The (100) facet of orthorhombic strontium sulfide SrS3 (Aea2, orthorhombic) (6.7 Å film) was studied in DFT-HSE06, where its calculated smallest direct gap equals 2.249 eV.

Within r2SCAN+rVV10, an ultrathin sheet of hexagonal PbAt2 (P63mc, hexagonal) (4 layers) is found to have a calculated smallest direct gap of 1.991 eV.

orthorhombic cesium silver vanadium sulfide Cs2AgVS4 (Fddd, orthorhombic) was studied in N12, where its calculated smallest direct gap equals 1.606 eV.

The (110) facet of pyrite-type MgO2 (5.1 Å film) was studied in DFT-HSE06, where its calculated smallest direct gap equals 3.837 eV. When MgO2 (Pa-3) is measured, the optical gap is 4.41 eV (nanostructure, UV-Vis absorption).

Within r2SCAN+rVV10, an ultrathin sheet of monoclinic zirconium platinum selenide Zr2Pt3Se10 (C2/m, monoclinic) (2 layers) is found to have a calculated smallest direct gap of 0.861 eV.

Within DFT-PBEsol, the (001) facet of cubic sodium niobium selenide Na3NbSe4 (I-43m, cubic) (14.7 Å film) is found to have a calculated smallest direct gap of 1.326 eV.

A (110) film of RbScO2 (about 10 Å thick (on the ordered crystal's own axes)) was studied in DFT-PBEsol, where its calculated smallest direct gap equals 2.816 eV.

The (110) facet of orthorhombic Cu2SnS2Se (Cmc21, orthorhombic) (17.3 Å film) was studied in optB86b-vdW (remark: doubtful: the gap is so narrow that the bands may be crossed or inverted), where its calculated smallest direct gap equals 0.090 eV.

The (11-20) facet of rhombohedral RbAlSbH (R3m, rhombohedral) (17.5 Å film) was studied in DFT-r2SCAN, where its calculated smallest direct gap equals 1.664 eV.

The (0001) surface of Fr2RbSb (P63/mmc) (18.0 Å film) was studied in DFT-PBEsol (remark: doubtful: the gap is so narrow that the bands may be crossed or inverted), where its calculated smallest direct gap equals 0.272 eV.

Within HISS, the (100) surface of MgSnN2 (Pna21) (5.9 Å film) is found to have a calculated smallest direct gap of 2.087 eV. In experiments on bulk MgSnN2 (alloy, Fm-3m), the band gap is 2.3 eV.

Within HISS, ScAlO3 perovskite is found to have a calculated smallest direct gap of 7.743 eV.

The (110) surface of YMoN3 (P21/m) (11.9 Å film) was studied in DFT-HSE06, where its calculated smallest direct gap equals 2.453 eV.

ZnIn2S4 (P63mc) was studied in r2SCAN+D3(BJ), where its calculated smallest direct gap equals 0.577 eV. In experiments on ZnIn2S4 (P63mc), the band gap is 2.4 eV (hexagonal, powder, UV-vis diffuse reflectance).

Within HISS, the (100) facet of orthorhombic GaAlBAs3 (Imm2, orthorhombic) (7.5 Å film) is found to have a calculated smallest direct gap of 1.701 eV.

Within HISS, the (001) facet of monoclinic zinc tungsten oxide Zn2WO4 (C2/c, monoclinic) (8.7 Å film) (remark: doubtful: the cells may differ in a second way, such as a distortion that only some of them made, so their differences needn't come from the stated change) is found to have a calculated smallest direct gap of 2.836 eV.

The (100) surface of BaAg2SiSe2Te2 (C2) (11.0 Å film) was studied in DFT-HSE06 (remark: doubtful: the cells may differ in a second way, such as a distortion that only some of them made, so their differences needn't come from the stated change), where its calculated smallest direct gap equals 2.031 eV.

An ultrathin sheet of orthorhombic ordered GaTe0.5Se0.5 (Pnma, orthorhombic) (2 layers) was studied in HISS+SOC, where its calculated smallest direct gap equals 2.128 eV. In experiments on GaTe0.5Se0.5 (alloy, monoclinic, C2/m), the band gap is 1.8 eV (nanostructure, photoluminescence).

Within DFT-r2SCAN, the (110) facet of orthorhombic potassium sodium palladium selenide KNaPdSe2 (Cmc21, orthorhombic) (3.6 Å film) is found to have a calculated smallest direct gap of 1.165 eV.

Within DFT-HSE06, the (001) surface of BaTeO4 (P21/c) (6.8 Å film) is found to have a calculated smallest direct gap of 4.321 eV.

The (010) facet of monoclinic scandium bismuth selenide ScBiSe3 (P21/m, monoclinic) (5.9 Å film) was studied in DFT-HSE06, where its calculated smallest direct gap equals 1.542 eV.

The (100) facet of tetragonal ordered SrSe0.8Te0.2 (I4/m, tetragonal) (5.0 Å film) was studied in HSE12s+SOC, where its calculated smallest direct gap equals 3.004 eV.

A sheet of InGaSe2 (P3m1) (3 layers) was studied in r2SCAN+D4, where its calculated smallest direct gap equals 1.327 eV.

Within DFT-HSE06, the (11-20) facet of trigonal mercury zinc telluride Hg2ZnTe3 (P3m1, trigonal) (6.7 Å film) is found to have a calculated smallest direct gap of 1.702 eV.

The (010) facet of monoclinic YSeO3F (P21/m, monoclinic) (3.5 Å film) was studied in r2SCAN+D3(BJ)-ATM, where its calculated smallest direct gap equals 4.775 eV.

The (101) surface of Ba3Y2O6 (I4/mmm) (4.3 Å film) was studied in vdW-DF3-opt1, where its calculated smallest direct gap equals 2.485 eV.

Within MS-B86bl, an ultrathin sheet of triclinic titanium palladium sulfide Ti2PdS6 (P-1, triclinic) (2 layers) is found to have a calculated smallest direct gap of 0.664 eV.

A sheet of In3GaSe4 (Cm) (1 layer) was studied in rVV10, where its calculated smallest direct gap equals 1.379 eV.

tetragonal calcium bismuth fluoride Ca2BiF (P4/nmm, tetragonal) was studied in HSEsol+SOC, where its calculated smallest direct gap equals 1.109 eV and its hole mass (harmonic mean over directions) equals 0.256 m_e.

Within HSE12s, the (11-20) facet of trigonal LaZrSbO6 (P312, trigonal) (5.4 Å film) is found to have a calculated smallest direct gap of 4.605 eV.

Within r2SCAN+D4, the (110) facet of orthorhombic Sr2CdPAs (Cmc21, orthorhombic) (12.6 Å film) is found to have a calculated smallest direct gap of 0.889 eV.

An ultrathin sheet of monoclinic PbGeI4 (C2/m, monoclinic) (3 layers) was studied in rVV10, where its calculated smallest direct gap equals 2.052 eV.